Calculated properties

DFT (PBE) predicts that GeO2 (R32) has a crystallographic density D_x of 2.983 g/cm³, a mean nearest-neighbor separation of 1.760 Å, an a-axis length of 8.499 Å, a c-axis length of 8.380 Å and a mean bond length between the Ge site and its 4 nearest neighbours of 1.763 Å. Experimentally, GeO2 (tetragonal, P42/mnm) has a density of 6.24 g/cm³.
rev-vdW-DF2 predicts that V2SSeTe2 (P3m1) has a N(E) within ~0.2 eV of E_F of 0.745 states/eV per atom, a spin polarization P close to the Fermi level of -30.81 % and a largest on-site spin moment of 0.825 μB.
DFT (PBE) gives SrI2 (Fm-3m) (-1.5% biaxial strain in the (001) plane) an average volume per atom of 42 Å³/atom. When unstrained SrI2 (Pbca) is measured, the volume is 41.45 Å³/atom (diffraction).
DFT-LDA predicts that a two-dimensional crystal of CuS has a WF of 6.0 eV.
PET-OMat-S (machine-learned potential) gives Ag2Cd (Immm) (-2.4% biaxial strain in the (001) plane) a strain energy of 7.512 meV per atom and an average in-plane stress (tensile positive) of -2.494 GPa.
DFT-LDA gives a sheet of Sb2Se2Te (+3% biaxial strain in its plane) a lowest optical-branch frequency at the BZ center (negative for an imaginary mode) of 54.55 cm^-1.
r2SCAN meta-GGA gives Ba3HfTi2O9 (Pmm2) (-0.8% biaxial strain parallel to (001)) a strain energy of 2.073 meV per atom and an average in-plane stress (tensile positive) of -2.837 GPa.
MACE-MPA-0 (machine-learned potential) predicts that TaZr4Ti3Si8 (Pm) has an average volume per atom of 16 Å³/atom.